Simulation summary

crystal	space group	theory	result	experiment
Ta2AlC MAX phase	P63/mmc	vdW-DF3-opt2	elastic constant C33 334 GPa; elastic constant C44 156 GPa; elastic constant C66 114 GPa	-
scheelite-type PbWO4	-	r2SCAN0	electronic permittivity 4.19	electronic permittivity = 4.3 (single crystal, in the basal plane, 293 K, infrared reflectivity oscillator fit)
LiN3	C2/m	r2SCAN+D4	volume 10.5 Å³/atom	-
wurtzite InN	P63mc	revPBE+D3	energy of formation 0.07 eV/atom	formation enthalpy = -17 kJ/mol
RTP (RbTiO(PO4))	-	r2SCAN+rVV10	elastic constant C33 178 GPa; elastic constant C44 58.7 GPa; elastic constant C66 48.5 GPa	-
MoF5	C2/m	r2SCAN0	spin moment of Mo 0.48 μB	-
TiCl4	P21/c	revPBE+D3	volume 28.8 Å³/atom	volume = 29.62 Å³/atom (150 K, diffraction)
CsCl-type TlBr	Pm-3m	DFT-LDA	TO phonon at Γ 47.1 cm⁻¹	zone-centre TO phonon = 43 cm⁻¹ (infrared reflectivity oscillator fit)
Heusler Pd2HfGa	-	rVV10	volume 16.9 Å³/atom	-
RbTbSe2	R-3m	LAK	energy of formation -1.97 eV/atom	-
orthorhombic CaBr2	-	OFR2	theoretical band gap 4.78 eV	-
cotunnite-type CaH2	Pnma	DFT-LDA	volume 10.9 Å³/atom	volume = 12.23 Å³/atom (293 K, diffraction)
LiCrGe2O6	P21/c	HSEsol	theoretical band gap 4.57 eV	-
Na3Sn2ClF6	R-3c	DFT (PBEsol)	volume 17.0 Å³/atom	-
orthorhombic LaGaO3	Pnma	r2SCAN meta-GGA	lattice constant a 5.511 Å; lattice constant b 7.793 Å; lattice constant c 5.526 Å	a = 3.875 Å (perovskite, on the paper's own axes)
LiAlSi2O6	C2/c	r2SCAN0	isotropic shear modulus 89.7 GPa; isotropic Young's modulus 225 GPa; isotropic Poisson's ratio 0.257; elastic constant C11 241 GPa; elastic constant C12 104 GPa; elastic constant C13 112 GPa	shear modulus = 72 GPa (spodumene, single crystal, 298 K, isotropic average), Poisson's ratio = 0.26 (spodumene, isotropic Voigt-Reuss-Hill average from single-crystal elastic constants); LiAlSi2O6 (keatite type, P41212): Young's modulus = 118 GPa (ceramic)